{"formula": "CsInCl₂", "sg": "Cmcm", "xc": "DFT (PBE)", "lattice constant a [Å]": 4.421, "unit cell dimension b [Å]": 22.11, "unit cell dimension c [Å]": 6.202, "mass density [g cm⁻³]": 3.491, "avg. NN distance rNN [Å]": 3.171, "min. Cl–1NN distance [Å]": 3.008}
{"formula": "FePt₂Ni", "sg": "Cmmm", "case": "biaxial ε∥ = -1%, (001) plane", "xc": "DFT (PBEsol)", "lattice constant a [Å]": 5.347, "unit cell dimension b [Å]": 7.104, "unit cell dimension c [Å]": 2.721, "mass density [g cm⁻³]": 16.21, "avg. NN distance rNN [Å]": 2.606, "min. Fe–1NN distance [Å]": 2.606, "observed": "unstrained FePt2Ni (ferronickelplatinum, P4/mmm): density = 15.39 g/cm³"}
{"formula": "InGaBi2", "sg": "P-4m2", "xc": "DFT (PBEsol)", "lattice constant a [Å]": 4.784, "unit cell dimension c [Å]": 4.793, "mass density [g cm⁻³]": 9.122, "avg. NN distance rNN [Å]": 3.063}
{"formula": "Zr₂NbN₃", "sg": "P3̄m1", "xc": "DFT (PBE)", "lattice constant a [Å]": 3.212, "unit cell dimension c [Å]": 7.824, "mass density [g cm⁻³]": 7.536, "avg. NN distance rNN [Å]": 2.258}
{"formula": "ordered Sn₁.₅Ge₁.₅N₄", "sg": "Pm", "case": "biaxial ε∥ = -3%, (001) plane", "xc": "DFT (PBEsol)", "lattice constant a [Å]": 8.020, "unit cell dimension b [Å]": 3.145, "unit cell dimension c [Å]": 8.548, "mass density [g cm⁻³]": 5.947, "avg. NN distance rNN [Å]": 1.884, "min. Ge–1NN distance [Å]": 1.817}
{"formula": "BaCuCoAs₂", "sg": "I4̄m2", "case": "biaxial ε∥ = -3%, (001) plane", "xc": "DFT (PBE)", "lattice constant a [Å]": 4.009, "unit cell dimension c [Å]": 12.73, "mass density [g cm⁻³]": 6.650, "avg. NN distance rNN [Å]": 2.590, "min. Cu–1NN distance [Å]": 2.386, "maximum distance from Cu to its first-shell neighbors [Å]": 2.386}
{"formula": "Hg2NiOF4", "sg": "Cmc21", "xc": "PBE+U", "lattice constant a [Å]": 4.522, "unit cell dimension b [Å]": 11.20, "unit cell dimension c [Å]": 10.98}
{"formula": "Ta₂VC₃", "sg": "P3̄m1", "xc": "DFT (PBEsol)", "lattice constant a [Å]": 3.088, "unit cell dimension c [Å]": 7.464, "mass density [g cm⁻³]": 12.09, "avg. NN distance rNN [Å]": 2.159}
{"formula": "ZnNb₂Se₆", "sg": "P4₂/mnm", "case": "under an applied pressure of 6 GPa", "xc": "DFT (PBE)", "lattice constant a [Å]": 6.050, "unit cell dimension c [Å]": 10.92, "mass density [g cm⁻³]": 6.027, "avg. NN distance rNN [Å]": 2.500, "min. Zn–1NN distance [Å]": 2.449, "maximum distance from Zn to its first-shell neighbors [Å]": 2.571}
{"formula": "NiAs-type NiSb", "xc": "DFT (PBEsol)", "lattice constant a [Å]": 3.914, "unit cell dimension c [Å]": 5.078, "mass density [g cm⁻³]": 8.896, "avg. NN distance rNN [Å]": 2.565, "min. Ni–1NN distance [Å]": 2.539, "maximum distance from Ni to its first-shell neighbors [Å]": 2.592, "observed": "a = 3.94, c = 5.14 Å (NiAs type), density = 8.23 g/cm³ (breithauptite, specific gravity)"}
{"formula": "ZrTa₃Nb₄N₈", "sg": "P3m1", "xc": "DFT (PBE)", "lattice constant a [Å]": 2.998, "unit cell dimension c [Å]": 22.36, "mass density [g cm⁻³]": 10.66, "avg. NN distance rNN [Å]": 2.212, "min. Nb–1NN distance [Å]": 2.182, "maximum distance from Nb to its first-shell neighbors [Å]": 2.237}
{"formula": "FePtPdNi", "sg": "R3m", "case": "-2% biaxial strain in the (10-10) plane", "xc": "DFT (PBEsol)", "lattice constant a [Å]": 2.693, "unit cell dimension c [Å]": 24.96, "mass density [g cm⁻³]": 13.49, "avg. NN distance rNN [Å]": 2.488, "min. Pt–1NN distance [Å]": 2.601, "maximum distance from Pt to its first-shell neighbors [Å]": 2.795}
{"formula": "Mg₂GdAg₉", "sg": "P6₃/mmc", "xc": "PBE+U", "lattice constant a [Å]": 5.552, "unit cell dimension c [Å]": 18.31}
{"formula": "ordered Hf₀.₅Zr₀.₅O₂", "sg": "P4̄m2", "case": "biaxial ε∥ = +2.4%, (001) plane", "xc": "DFT (PBEsol)", "lattice constant a [Å]": 3.655, "unit cell dimension c [Å]": 5.108, "mass density [g cm⁻³]": 8.121, "avg. NN distance rNN [Å]": 2.090, "min. O–1NN distance [Å]": 2.085, "maximum distance from O to its first-shell neighbors [Å]": 2.095}
{"formula": "wurtzite AlP", "sg": "P6₃mc", "case": "biaxial ε∥ = -1%, (0001) plane", "xc": "DFT (PBEsol)", "lattice constant a [Å]": 3.820, "unit cell dimension c [Å]": 6.371, "mass density [g cm⁻³]": 2.390, "avg. NN distance rNN [Å]": 2.351, "min. P–1NN distance [Å]": 2.351, "maximum distance from P to its first-shell neighbors [Å]": 2.372, "observed": "unstrained AlP (cubic, F-43m): density = 2.4 g/cm³ (300 K)"}
{"formula": "alpha-cristobalite GeO₂", "case": "biaxial ε∥ = +1.2%, (001) plane", "xc": "DFT (PBEsol)", "lattice constant a [Å]": 5.040, "unit cell dimension c [Å]": 7.143, "mass density [g cm⁻³]": 3.830, "avg. NN distance rNN [Å]": 1.752, "min. O–1NN distance [Å]": 1.752, "maximum distance from O to its first-shell neighbors [Å]": 1.756, "observed": "unstrained GeO2 (phase not stated): density = 4.228 g/cm³ (given as specific gravity); unstrained GeO2 (α-cristobalite type, P41212): a = 4.99, c = 7.06 Å"}
{"formula": "ordered Mg₀.₅Cd₀.₅Cl₂", "case": "isolated sheet", "xc": "DFT (PBEsol)", "lattice constant a [Å]": 3.705, "unit cell dimension b [Å]": 12.89, "avg. NN distance rNN [Å]": 2.536, "vertical height h between the lowest and highest atoms [Å]": 2.932, "min. Cl–1NN distance [Å]": 2.485, "maximum distance from Cl to its first-shell neighbors [Å]": 2.643}
{"formula": "Hg₄CoO₅", "sg": "C2/m", "xc": "PBE+U", "lattice constant a [Å]": 6.012, "unit cell dimension b [Å]": 3.395, "unit cell dimension c [Å]": 15.60, "lattice parameter β (conventional cell) [°]": 98.10}
{"formula": "Co₃GeSi₂", "sg": "Cmmm", "case": "biaxial ε∥ = -1%, (010) plane", "xc": "DFT (PBEsol)", "lattice constant a [Å]": 3.946, "unit cell dimension b [Å]": 12.20, "unit cell dimension c [Å]": 2.733, "mass density [g cm⁻³]": 7.715, "avg. NN distance rNN [Å]": 2.380, "min. Si–1NN distance [Å]": 2.370}
{"formula": "ZrWMo2N4", "sg": "P2/m", "case": "at 3 GPa", "xc": "r2SCAN meta-GGA", "lattice constant a [Å]": 4.983, "unit cell dimension b [Å]": 2.915, "unit cell dimension c [Å]": 5.763, "mass density [g cm⁻³]": 10.38, "avg. NN distance rNN [Å]": 2.177, "min. Mo–1NN distance [Å]": 2.186}
{"formula": "GeFe₂O₄", "sg": "Fd3̄m", "case": "biaxial ε∥ = +0.75%, (111) plane", "xc": "DFT (PBEsol)", "lattice constant a [Å]": 8.361, "mass density [g cm⁻³]": 5.646, "avg. NN distance rNN [Å]": 1.878, "min. O–1NN distance [Å]": 1.790, "maximum distance from O to its first-shell neighbors [Å]": 1.791, "observed": "unstrained GeFe2O4 (Fd-3m): a = 8.405 Å (8 K, synchrotron X-ray powder diffraction); unstrained GeFe2O4 (brunogeierite, Fd-3m): density = 5.51 g/cm³ (calculated from X-ray cell)"}
{"formula": "HfTi4N5", "sg": "Immm", "case": "at 8 GPa", "xc": "DFT (PBE)", "lattice constant a [Å]": 3.024, "unit cell dimension b [Å]": 4.283, "unit cell dimension c [Å]": 15.13, "mass density [g cm⁻³]": 7.457, "avg. NN distance rNN [Å]": 2.112, "min. Hf–1NN distance [Å]": 2.141}
{"formula": "ordered Cd₀.₂₅Hg₀.₂₅Zn₀.₅S", "sg": "Cm", "xc": "r2SCAN meta-GGA", "lattice constant a [Å]": 14.90, "unit cell dimension b [Å]": 3.967, "unit cell dimension c [Å]": 6.864, "mass density [g cm⁻³]": 5.273, "avg. NN distance rNN [Å]": 2.386, "lattice parameter β (conventional cell) [°]": 117.4}
{"formula": "ScLuO3", "sg": "P3m1", "case": "+1.2% biaxial strain in the (0001) plane", "xc": "DFT (PBE)", "lattice constant a [Å]": 3.526, "unit cell dimension c [Å]": 5.637, "mass density [g cm⁻³]": 7.330, "avg. NN distance rNN [Å]": 2.168, "min. Sc–1NN distance [Å]": 2.080, "maximum distance from Sc to its first-shell neighbors [Å]": 2.104}